Computed values

| Crystal | Space group | System | Functional | Remark | Result | experiment |
|---|---|---|---|---|---|---|
| delafossite CuLaO2(11-20) surface | - | film thickness 3.8 Å | r2SCAN meta-GGA | - | calculated smallest direct gap 2.779 eV | - |
| AlNi2O4 | No. 141 | - | DFT (PBE) | not the ground state | largest atomic spin magnetic moment 1.232 μ_B | - |
| PtSTe | - | two-dimensional crystal | DFT (PBEsol) | - | lattice constant a 3.757 Å; average nearest-neighbor distance 2.510 Å; out-of-plane distance between the outermost atoms 2.603 Å; average distance between Te and its 3 nearest neighbours 2.599 Å | - |
| AlSc3N4(010) surface | No. 12 | film thickness 4.7 Å | r2SCAN meta-GGA | - | surface energy γ 3.10 J m⁻² | - |
| GaInS3 | No. 12 | - | HSE06 hybrid DFT | - | calculated energy band gap 1.87 eV | GaInS3 (P61): band gap = 2.73 eV (imaging spectroscopic ellipsometry) |
| SnSi4C5 | P3m1 | neutral C vacancy (site 4 of 5), 30-atom cell | BLYP | doubtful | total spin moment per cell 0.401 μ_B; largest atomic spin magnetic moment 0.037 μ_B | - |
| antifluorite SnMg2(111) surface | No. 225 | film thickness 11.8 Å | PET-OMat-S (machine-learned potential) | - | surface energy γ 0.43 J m⁻² | - |
| SnSiO4 | P21 | - | DFT (PBEsol) | - | Debye temperature (elastic) 334.7 K | - |
| Si3GeSn2 | Imm2 | (100) surface, 6.2 Å film, hydrogen-capped | DFT-LDA | - | calculated smallest direct gap 0.974 eV | - |
| GaInPSb(11-20) surface | No. 160 | film thickness 4.2 Å | DFT-LDA | - | ionization potential 5.30 eV | - |
| MnNaAs | No. 129 | neutral arsenic vacancy (V_As), 24-atom host supercell, chemical potentials taken from the elemental phases | PET-OMat-S (machine-learned potential) | - | ΔE_f 2.87 eV | - |
| HfZrS2Te2 | P3m1 | - | r2SCAN+D3(BJ) | - | DOS within ~0.4 eV of E_F 0.126 states/eV per atom | - |
| 2H-WSSe | No. 186 | two-dimensional crystal, 2L | r2SCAN+rVV10 | - | directionally averaged hole effective mass (harmonic mean) 1.021 mₑ | - |
| AuPt(11-20) surface | No. 187 | film thickness 9.7 Å | DFT (PBE) | - | work function φ 5.12 eV | - |
| NiHf | - | thin film exposing the (010) face, approximately 15 Å thick, with Zr on the outermost Hf sites | PW91 | - | work function φ 3.57 eV | - |
| PtHfSi2(100) surface | No. 31 | film thickness 6.2 Å | DFT (PBE) | - | surface energy γ 1.12 J m⁻² | - |